Compound	Space group	System	Theory	Volume [Å³/atom]	measured
C40 chromium disilicide	-	-	DFT (PBEsol)	11.6	volume 12.02 Å³/atom (diffraction)
WS₂ (tungsten disulfide)	P6₃/mmc	+2% uniaxial strain along [11-20]	GFN1-xTB (tight binding)	17.3	unstrained WS2 (P63/mmc): volume 17.68 Å³/atom (diffraction)
fcc yttrium	Fm3̄m	-	PET-MAD-S 1.6 (machine-learned potential)	33.3	Y (P63/mmc): volume 33.01 Å³/atom (diffraction)
orthorhombic copper(II) selenide	-	-0.8% biaxial strain in the (001) plane	PET-OMAD-S (machine-learned potential)	18.8	unstrained CuSe (P63/mmc): volume 19.31 Å³/atom (diffraction)